DFT results

crystal & space group & case & theory & result & lab value \\
\hline
Mn2 O8 Sr1 V2 & R$\bar{3}$, No. 148 & - & PBE+U & largest spin moment on one atom 4.570 μB & - \\
Ga4 Li4 S3 Se5 & P3m1, No. 156 & - & LDA & volume 20.2 Å³ per atom & - \\
O6 Ru1 Sr2 Zr1 & P4/mmm, No. 123 & - & GGA-PBEsol & density of states within about 0.2 eV of the Fermi level 0.416 states/eV per atom; spin polarisation near the Fermi level 8.79 %; largest spin moment on one atom 0.511 μB & - \\
Br2 Pb1 & - & 2D sheet & GGA-PBEsol & theoretical smallest direct gap 3.102 eV & - \\
2H delafossite CuAlO$_{2}$ & - & - & rigid-ion Morse (force field) & volume 9.8 Å³ per atom & volume 9.99 Å³/atom (diffraction) \\
O2 S1 Ti1 Y1 & P4/mmm, No. 123 & - & GGA-PBE & volume 14.7 Å³ per atom & - \\
Ti3VS5Se3 & P3m1 & on the lattice of Mo3VS5Se3 & optB86b-vdW & density of states within about 0.4 eV of the Fermi level 0.516 states/eV per atom; spin polarisation near the Fermi level -1.21 %; largest spin moment on one atom 0.709 μB & - \\
CaCdAsBr & Pmm2 & - & GGA-PBE & longest distance from Cd to its first shell of neighbours 2.567 Å & - \\